| Crystal | Symmetry | Case | experiment | Functional | Result |
|---|---|---|---|---|---|
| Ti$_{2}$InN | #194 | - | - | r²SCAN | shear modulus G 97 GPa; Young's modulus 239 GPa |
| MgPdCuBi | #216 | - | - | r²SCAN | density 9.27 g/cm³; decomposition energy ΔE$_{d}$ (compound minus competing phases) 244 meV per atom; atomisation energy per atom 3.12 eV per atom; density of states at the Fermi level 0.306 per eV per atom |
| BeAu2SiTe4 | I-4 | - | - | r²SCAN | net magnetic moment μ 0.0 μ_B/atom |
| MgPtO$_{3}$ | #148 | - | - | DD-RSH-CAM with spin-orbit coupling | theoretical minimum direct energy gap less the fundamental gap with the dielectric-dependent range-separated hybrid DD-RSH-CAM 0.10 eV |
| Na$_{9}$RhSi$_{6}$O$_{18}$ | #7 | - | - | r2SCAN+rVV10 | theoretical band gap E$_{g}$ 2.3 eV |
| CaO (quicklime) | #63 | - | CaO (NaCl type, Fm-3m): smallest direct gap = 6.88 eV (single crystal, 2 K, direct gap at X point); CaO (lime, cubic, Fm-3m): density = 3.3 g/cm³ | HSE | theoretical direct gap E$_{g}$^dir 4.99 eV; density 3.21 g/cm³; decomposition energy ΔE$_{d}$ (compound minus competing phases) 64 meV per atom |
| ordered BeSe$_{0.5}$S$_{0.5}$ | #115 | temperature: 300 | - | Boltzmann equation in PET-MAD, on a structure that the potential relaxed and DFT didn't | average lattice thermal conductivity at room temperature from the Boltzmann transport equation with a machine-learned potential 83.23 W/(m·K); maximum directional lattice thermal conductivity κ$_{lat}$ at room temperature (BTE with MLIP force constants) 90.62 W/(m·K); Boltzmann-transport lattice thermal conductivity κ$_{l}$ along the poorest-conducting direction at room temperature from a machine-learned force field 68.43 W/(m·K); ratio of maximum to minimum directional lattice thermal conductivity at room temperature from the Boltzmann transport equation with a machine learning interatomic potential 1.32; κ$_{L}$,avg (300 K, isotopically pure, BTE, MLIP) 111.73 W/(m·K); mean ratio of phonon linewidth to phonon frequency at room temperature from the Boltzmann equation with MLIP force constants 0.24 % |
| Li$_{2}$ZnGa$_{2}$O$_{5}$ | #8 | - | - | HSE | V/N 11 Å^3/atom |
| PbCdSiS$_{4}$ | #40 | - | - | HSE | theoretical direct gap E$_{g}$^dir 3.35 eV |
| Al$_{2}$CrO$_{6}$ | #136 | spin-paired calculation | - | r²SCAN | density 4.15 g/cm³; atomisation energy per atom 5.50 eV per atom; density of states at the Fermi level 0.10 per eV per atom |
| PtSnO$_{4}$ | #109 | temperature: 300 | - | HSE | lattice thermal conductivity along the most conductive direction at room temperature from the Boltzmann transport equation with HSE06 48.09 W/(m·K); mean lattice contribution to the thermal conductivity at room temperature with all elements monoisotopic (Boltzmann equation, HSE06) 36.59 W/(m·K); four-phonon scattering fraction for heat-carrying phonons at room temperature (BTE, HSE06) 7.0 %; mean free path above which phonons carry half of the heat at room temperature (Boltzmann transport, HSE06) 101.2 nm; κ$_{L}$ along a at room temperature (HSE06, BTE) 29.27 W/(m·K); lattice contribution to the thermal conductivity along b at room temperature (Boltzmann transport, HSE06 hybrid functional) 29.27 W/(m·K) |
| Ba$_{6}$HgMn$_{4}$O$_{15}$ | #155 | - | - | r2SCAN+U | largest atom-resolved magnetic moment 2.55 μB; magnetization 0.00 T; FM stabilisation energy against the most favourable competing order -35 meV per magnetic atom |
| Y$_{3}$AlC$_{3}$(1 0 0) slab | #62 | - | - | r²SCAN | WF 2.9 eV |
| GaAlO$_{3}$ | #148 | temperature: 300, mass of: Ga, mass: 27.0 | - | Boltzmann equation in r2SCAN, with Ga's mass set to 27 | off-diagonal share of the phonon thermal conductivity at room temperature from r2SCAN Boltzmann transport with one atomic species assigned a different mass 2.85 %; four-phonon scattering fraction for heat-carrying modes at room temperature from the Boltzmann transport equation with r2SCAN and an altered atomic mass for one element 4.2 %; mean free path Λ$_{50}$ at which the normalized cumulative κ$_{lat}$ reaches 0.5 (r²SCAN BTE, one element's mass modified, T = 300 K) 42.6 nm; κ$_{L}$ along a at room temperature (BTE, r2SCAN, one element's mass modified) 23.70 W/(m·K); κ$_{l}$,b (300 K, BTE, r2SCAN, mass substitution on one element) 23.70 W/(m·K); r²SCAN Boltzmann transport lattice thermal conductivity κ$_{lat}$ along c at room temperature with an artificial mass for one element 23.37 W/(m·K) |
| HfTeSe | #156 | temperature: 300, bands: hse06 | - | derived from Boltzmann transport at a constant relaxation time (r2SCAN's bands fitted to HSE06's, with spin-orbit coupling), and from Boltzmann transport with scattering in proportion to the density of states (r2SCAN's bands fitted to HSE06's, with spin-orbit coupling) | S (undoped, T = 300 K, consensus of the CRTA and DOS scattering models) 78 μV K⁻¹ |
| Mg3Nb6O11 | P-3m1 | - | - | r2SCAN+rVV10 | shear modulus G 95 GPa; Young's modulus 246 GPa |
| Bi$_{2}$TeS$_{2}$(01$\bar{1}$8) slab | #160 | - | - | r²SCAN | surface energy γ 0.2 J/m^2 |
| YCoC$_{2}$ | #38 | - | - | r²SCAN | V/N 12 Å^3/atom |
| Sc$_{4}$AsSe$_{3}$ | #166 | - | - | r²SCAN | shear modulus G 55 GPa; Young's modulus 136 GPa |
| MgCd$_{2}$Sb$_{2}$ | #164 | - | - | r²SCAN | V/N 27 Å^3/atom |
| Hg$_{3}$Te$_{2}$I$_{2}$ | #5 | - | - | r²SCAN | r2SCAN-calculated ε$_{inf}$ 7.62 |
| Mn$_{2}$CoB$_{2}$ | #65 | - | - | r²SCAN | largest atom-resolved magnetic moment 2.71 μB; magnetization 1.76 T; abs(P(E$_{F}$)) 53 %; FM stabilisation energy against the most favourable competing order 52 meV per magnetic atom |
| BaO (barium monoxide) | #194 | - | - | a symmetry test for piezoelectricity | (e$_{31}$,f²/ε)_max 0.0 GPa; hydrostatic piezoelectric coefficient d$_{h}$ 0.0 pC/N; maximum shear piezoelectric coefficient 0.0 pC/N; maximum thickness-shear electromechanical coupling coefficient k² 0.0 % |
| Zr$_{3}$B$_{4}$Se(0001) slab | #187 | - | - | r²SCAN | WF 5.1 eV |
| La2Si2As2P3H | P21 | - | - | r²SCAN | shear modulus G 40 GPa; Young's modulus 99 GPa |
| Li$_{2}$O$_{2}$ (lithium peroxide) | #189 | - | - | r2SCAN, of the electrons alone, at long wavelengths | birefringence 0.312; refractive index (RI) 1.657 |
| Tm$_{5}$Mg$_{2}$S$_{8}$ | #71 | - | - | r2SCAN, from the optical spectrum | Drude plasma energy ħω_p 4.07 eV |
| beta-molybdenum disilicide | - | - | density = 6.32 g/cm³ (β, CrSi2 type) | r²SCAN | density 6.33 g/cm³; decomposition energy ΔE$_{d}$ (compound minus competing phases) 30 meV per atom; atomisation energy per atom 5.43 eV per atom |
| CuZnVO4 | R3 | temperature: 300 | - | r2SCAN+U | lattice thermal conductivity along the most conductive direction at room temperature (BTE, r2SCAN+U) 0.98 W/(m·K); directionally averaged isotopically pure lattice thermal conductivity κ$_{lat}$ at room temperature from the Boltzmann transport equation with r²SCAN+U 0.77 W/(m·K); mean free path at which the normalized cumulative κ$_{ph}$ reaches 0.5 at room temperature in r²SCAN+U BTE calculations 7.4 nm; κ$_{L}$ along a at room temperature (BTE, r2SCAN+U) 0.67 W/(m·K); b-axis κ$_{L}$ at room temperature from the phonon BTE with r2SCAN+U 0.67 W/(m·K); κ$_{ph}$ ∥ c (300 K, BTE, r2SCAN with Hubbard U) 0.98 W/(m·K) |
| C54 TiGe2 | Fddd | - | volume = 15.97 Å³/atom (diffraction) | GGA-PBEsol | V/N 15 Å^3/atom |
| YNb3O6 | P6322 | - | - | r²SCAN | optical permittivity ε$_{opt}$ 8.11; minimum optical phonon frequency at q = 0 71 cm⁻¹; highest zone-centre vibrational frequency including the LO shift 719 cm⁻¹ |
| monoclinic tungsten(VI) oxide | #14 | - | - | r²SCAN | minimum optical vibrational frequency 36 cm⁻¹; width of the negative-permittivity region between 770 and 1250 cm⁻¹ 153 cm⁻¹ |